r2SCAN predicts that Zr2Ti2Zn (Cmmm) has a density of states within about 0.2 eV of the Fermi level of 1.150 states/eV per atom, a shear modulus (Hill average) of 36.49 GPa, a Young's modulus (Hill average) of 97.80 GPa, a Poisson's ratio (Hill average) of 0.340, a longitudinal speed of sound in a polycrystal of 5.014 km/s and a transverse speed of sound in a polycrystal of 2.468 km/s.
HSE06 predicts that Pb3S4Sn (#65) has an energy relative to the C2/m order with 42% unlike pairs of 0.490 meV/atom.
HSE06 predicts that AlGaInSb3 (#8) (+1.5% strain applied along the [001] axis) (remark: without LO-TO splitting) has a highest zone-center phonon frequency of 313 cm-1.
r2SCAN gives FePd3Ti4 (#123) a volume of 14.8 Å³/atom.
AM05 gives Ir2HgGa (P42/mmc) (remark: doubtful: it includes the strain energy of another functional's geometry) an energy relative to the Fm-3m order of -63.05 meV/atom.
PET-OMat-S (machine-learned potential) gives Al4Ni2TaTi (#25) a formation energy of -0.33 eV/atom.
r2SCAN predicts that Co4Sc3Ta (#123) (biaxially strained by +1% in the (001) plane) has a volume of 15.0 Å³/atom.
r2SCAN gives As3MnPt4Y2 (#115) a net magnetic moment of 0.45 μB/atom.
As measured, C10H4N4S4 (P21/c) at ambient pressure has an optical gap of 2.61 eV (powder, diffuse reflectance). DD-RSH-CAM predicts that C10H4N4S4 (#14) (under 2 GPa pressure) has a calculated band gap of 3.11 eV.
r2SCAN predicts that FeCoAl (P3m1) (remark: doubtful: it includes the strain energy of another functional's geometry) has a formation energy of -0.28 eV/atom.
G0W0+BSE predicts that ordered Mo0.75W0.25O3 (#8) has a binding energy of the lowest direct exciton of 0.464 eV and a refractive index at 589 nm with excitons of 2.393.
r2SCAN gives CaGaPd (#14) (ε_biax = +3% in the (100) plane, all other strains zero) a density of states within about 0.4 eV of the Fermi level of 0.393 states/eV per atom, an energy relative to the unstrained cell of 13.26 meV/atom and a mean in-plane stress, positive in tension of 3.125 GPa.
LDA predicts that ordered In0.25Ga0.75TlSe2 (#156) (same cell size and shape as InGa3Al4Se8) (remark: doubtful: the gap is so narrow that the bands may be crossed or inverted) has a calculated smallest direct gap of 0.093 eV.
r2SCAN+rVV10 predicts that Bi2FeZr6 (#189) has a density of states within about 0.2 eV of the Fermi level of 0.921 states/eV per atom.
PBEsol predicts that Pb2S3Sn (#59) has an elastic Debye temperature of 231.0 K.
LDA gives Fe2MnNi (Fm-3m) a net magnetic moment of 1.79 μB/atom.
r2SCAN-L predicts that sodium hexafluorohafnate(IV) (#71) has a formation energy of -3.51 eV/atom.
DD-r2SCANH predicts that CIN (Pmmn) (at 1.5 GPa) has a calculated band gap of 6.16 eV.
BEEF-vdW gives ordered Hf0.5Zr0.25Ti0.25Se2 (#12) a density of states within about 0.4 eV of the Fermi level of 0.183 states/eV per atom.
HISS+SOC gives LaPdSi2 (#63) (ε_biax = +2.25% in the (001) plane, all other strains zero) (remark: doubtful: the k-mesh, or the interpolation on it, may be too coarse) a density of states within about 0.2 eV of the Fermi level of 0.327 states/eV per atom.
TPSS gives Ge2H6O2S (#63) (-0.75% strain applied along the [010] axis) (remark: doubtful) a hole mass (harmonic mean over directions) of 1.619 m_e.
HSE06 predicts that K2NiF4-type Ca2GeO4 (I4/mmm) (-0.75% biaxial strain in the (100) plane) has an onset of strong absorption (10 per μm) of 6.632 eV, a reflectance at 589 nm of 8.606 %, a refractive index at 589 nm of 1.830, an extinction coefficient at 589 nm of 0.000, a refractive index at 193 nm of 2.189 and an extinction coefficient at 193 nm of 0.115.
As measured, unstrained La2O2S (P-3m1) has a volume of 19.70 Å³/atom (diffraction). CHGNet 0.3.0 (machine-learned potential) predicts that hexagonal lanthanum oxysulphide (-2% strain applied along the [1-100] axis) has a volume of 19.8 Å³/atom.
PBEsol predicts that FeNiPt2 (#123) (biaxially strained by -1.5% in the (001) plane) has a density of states within about 0.2 eV of the Fermi level of 0.925 states/eV per atom, a mean Fermi velocity of 3.155 10⁵ m/s, a spin polarisation near the Fermi level of -54.43 %, a largest spin moment on one atom of 3.135 μB, an energy relative to the unstrained cell of 6.923 meV/atom and a mean in-plane stress, positive in tension of -5.576 GPa.